When Au2BaP4 (#70) ((010)-plane biaxial strain: +2%) is calculated with DFT-PBEsol, the volume is 22.2 Å³ per atom. As measured, unstrained Au2BaP4 (Fddd) has a volume of 22.54 Å³/atom (293 K, diffraction).
When LaCaCsI6 (#149) is calculated with DFT-r2SCAN, the lowest ω_opt(Γ) (< 0 if imaginary) is 16.06 1/cm, the mean electronic dielectric constant ε_∞ is 3.019, the zero-frequency electronic refractive index (directional average) is 1.738 and the refractive index difference n_e − n_o is -0.089.
When PtCs2 (#225) is calculated with MACE-MPA-0+D3(BJ) (machine-learned potential), the ΔE_f is 0.07 eV per atom.
When SiH3I (Pmn21) (on the lattice of SiH3Br) is calculated with rVV10 (remark: without LO-TO splitting), the highest phonon wavenumber at q = 0 (without LO–TO splitting) is 2204 1/cm.